Simulation summary

Formula & Symmetry & experiment & Theory & Remark & Result \\
\hline
Li5AgS3 & Imm2, #44 & - & r2SCANh & - & net moment 0.0 μB per atom \\
HoAgSe2 & R3m & - & r²SCAN & 4f moments left out & net moment 0.0 μB per atom \\
CaSeO4 & I4_1/a, #88 & - & r²SCAN & - & volume 12 Å³ per atom \\
RbBaPaZrO6 & P4/nmm & - & r²SCAN & - & density 6.68 g/cm³; energy above competing phases 47 meV/atom; cohesive energy 6.62 eV/atom \\
Fe7TiO12 & C2/m & - & r2SCAN+U & - & energy of formation -1.9 eV per atom \\
Li3Cu3Mn2O10 & C2/m, #12 & - & r2SCAN+U & - & largest atomic moment 2.65 μB; magnetisation 0.00 T; lead of parallel spins over the best other order -47 meV per magnetic atom \\
NaLiGeS3 & Cc, #9 & - & r2SCAN+rVV10 & - & density 2.49 g/cm³; energy above competing phases 54 meV/atom; cohesive energy 3.63 eV/atom \\
Pb2Cl3F & P2/c, #13 & - & HSE06 & - & net moment 0.0 μB per atom \\
Mn3Ni4Al & Im-3m, #229 & - & r²SCAN & - & largest atomic moment 3.76 μB; magnetisation 1.76 T; size of the spin polarisation at Fermi level 47 %; lead of parallel spins over the best other order 63.9 meV per magnetic atom \\
Cs4EuBeTe4 & I222, #23 & - & PBE & - & net moment 0.7 μB per atom \\
HgSc2Se4 & P-3m1, #164 & - & HSE06 & - & calculated band gap 1.2 eV \\
NdRu3Ga6 & P6/mmm & - & the learned potential PET-OMat, at its own relaxed structure and not DFT's & - & volume, as a learned potential alone relaxes it 16.97 Å³ per atom; formation energy, as a learned potential alone relaxes it -0.290 eV per atom; energy above rivals, as a learned potential alone relaxes it 155 meV per atom \\
La2Ru3Ge5 & Ibam, #72 & - & r²SCAN & - & volume 19 Å³ per atom \\
RbKAu2Te2 & Pmma, #51 & - & r²SCAN & - & volume 36 Å³ per atom \\
GdCu3 & Cmcm, #63 & - & PBE & - & volume 17 Å³ per atom \\
BaCu2O2 & I4_1/amd, #141 & - & PBEsol & - & net moment 0.0 μB per atom \\
molybdenite (MoS2) & P6_3/mmc, #194 & formation enthalpy -276.1 kJ/mol (single crystal, 298 K) & r2SCAN+rVV10 & - & energy of formation -1.0 eV per atom \\
Tl2TeS2 & Pnnm, #58 & - & PBE & - & energy of formation -0.2 eV per atom \\
zircon-type LuVO4 & I41/amd & volume 12.80 Å³/atom (298 K, diffraction) & PBE & - & volume 13 Å³ per atom \\
KOsO2(OH)2 & C2221 & - & r²SCAN & - & lead of the best altermagnetic order over the best other 0.1 meV per magnetic atom; mean altermagnetic splitting 0.089 eV; largest altermagnetic splitting 0.30 eV \\
Li2ZnSiO4 & C222_1, #20 & - & r²SCAN & - & volume 11 Å³ per atom \\
NiAl3O6 & P1, #1 & - & r2SCAN+U & - & calculated band gap 0.7 eV \\
LaN & Pnma, #62 & LaN (Fm-3m): density 6.85 g/cm³, cohesive energy 289 kcal/mol, or 6.27 eV per atom (six-coordinate structure) & r2SCAN+rVV10 & - & density 6.85 g/cm³; cohesive energy 6.10 eV/atom \\
RbSbO3 & R-3, #148 & - & HSE06 & - & calculated least direct gap 4.48 eV \\
ScIn2Sn2 & Cmmm, #65 & - & r²SCAN & - & density 6.87 g/cm³; energy above competing phases 103 meV/atom; cohesive energy 3.27 eV/atom; states at Fermi level 0.50 per eV per atom \\
RhTe & P-3m1, #164 & - & r2SCAN+D4 & - & energy of formation -0.2 eV per atom \\
Fe2Be3Zn & P63/mmc & - & PBE & - & energy of formation -0.1 eV per atom \\
BaLa2H6 & I4/mmm, #139 & - & r²SCAN & - & net moment 0.1 μB per atom \\
KMnH3 & Pm-3m, #221 & - & r²SCAN & - & net moment 0.0 μB per atom \\
LuIrSe3 & Pnma, #62 & - & HSE06 & - & calculated band gap 0.9 eV \\
NbReO2(PO4)2 & P-1 & - & r²SCAN & - & density 4.79 g/cm³; energy above competing phases 37 meV/atom; cohesive energy 5.82 eV/atom; states at Fermi level 0.17 per eV per atom \\
K2CuNiF6 & I4/mmm & - & r2SCAN+U & - & calculated band gap 1.3 eV \\